Computed values

[r2SCAN+rVV10] Rb2NaRhF6 (Fm-3m): mass per unit volume = 4.60 g/cm3, E_hull (compound itself excluded from the hull) = -70 meV/atom, atomisation energy per atom = 4.09 eV per atom; vs lab value: density 4.42 g/cm³ (elpasolite, powder)
[DFT-r2SCAN] TlAuS2 (P21/c): total magnetic moment per atom = 0.00 μB per atom
[DFT-PBE] Na3BS3 (R-3c): V/N = 22.8 Å3/atom; vs lab value: Na3BS3 (C2/c): volume 20.90 Å³/atom (diffraction)
[DFT-r2SCAN] CoMnSi2N4 (P2221): computed direct gap Eg^dir = 1.40 eV
[DFT-r2SCAN] LiIn2F7 (Cmme): total magnetic moment per atom = 0.00 μB per atom
[r2SCAN+rVV10] La2O2Br (R-3m): mass per unit volume = 5.42 g/cm3, E_hull (compound itself excluded from the hull) = 118 meV/atom, atomisation energy per atom = 6.26 eV per atom
[r2SCAN+U] Fe(SO4)F (C2/c): maximum atomic magnetic moment μ_max = 4.04 μB, volume magnetization μ0M = 0.00 T, E(lowest non-FM order) − E(FM) = -56.3 meV per magnetic atom; vs lab value: ordered moment 4.32 μB (for Fe, at 2 K, by neutron diffraction)
[DFT-HSE06] Cs5CuO2Se (P4/mmm): computed direct gap Eg^dir = 2.10 eV
[DFT-PBE] PrPt2Si2 (P4/nmm): V/N = 18.2 Å3/atom
[the RPA on formation and cohesion (on PBEsol's orbitals)] ScZrB4 (P6/mmm): RPA cohesive energy = 6.24 eV per atom
[HSE06+D3] LiSnF3 (P63mc): computed direct gap Eg^dir = 5.52 eV, mass per unit volume = 4.53 g/cm3, E_hull (compound itself excluded from the hull) = 35 meV/atom
[r2SCAN+rVV10] Ba2As (I-42d): mass per unit volume = 4.73 g/cm3, E_hull (compound itself excluded from the hull) = 17 meV/atom, atomisation energy per atom = 3.63 eV per atom, N(EF) = 0.18 per eV per atom
[r2SCAN+rVV10] Na3LuI6 (C2): formation enthalpy = -1.49 eV per atom
[DFT-r2SCAN] half-Heusler ScPtSb: mass per unit volume = 9.38 g/cm3, E_hull (compound itself excluded from the hull) = -265 meV/atom, atomisation energy per atom = 5.39 eV per atom
[DFT-r2SCAN] Ni5Zn3Al2 (P4/mmm): maximum atomic magnetic moment μ_max = 0.20 μB, volume magnetization μ0M = 0.02 T, Fermi-level spin polarization magnitude = 1 %, E(lowest non-FM order) − E(FM) = 1 meV per magnetic atom
[DFT-PBE] SrAu2Al3 (P6/mmm): formation enthalpy = -0.54 eV per atom
[DFT-r2SCAN] Ca2PdPt2Be (P43212): V/N = 17.3 Å3/atom
[DFT-HSE06] HfOSe (P4/nmm): computed direct gap Eg^dir = 1.59 eV
[DFT-PBE] LiCaAs (Pnma), spin-paired calculation: formation enthalpy = -1.07 eV per atom
[DFT-r2SCAN] Na3B5O9 (P1): computed direct gap Eg^dir = 4.59 eV
[DFT-r2SCAN] Lu3Ga4Al5 (P4/mmm): mass per unit volume = 7.24 g/cm3, E_hull (compound itself excluded from the hull) = 1 meV/atom, atomisation energy per atom = 4.00 eV per atom, N(EF) = 0.30 per eV per atom
[r2SCAN+rVV10] Ba2YInSe5 (Cmc21): bulk modulus B0 = 40 GPa
[r2SCAN+rVV10] Lu3Cu3Sb4 (I-43d): mass per unit volume = 9.62 g/cm3, E_hull (compound itself excluded from the hull) = 3 meV/atom, atomisation energy per atom = 4.46 eV per atom
[DFT-r2SCAN] Ti2CN (I41/amd): mass per unit volume = 5.16 g/cm3, E_hull (compound itself excluded from the hull) = -22 meV/atom, atomisation energy per atom = 6.95 eV per atom, N(EF) = 0.31 per eV per atom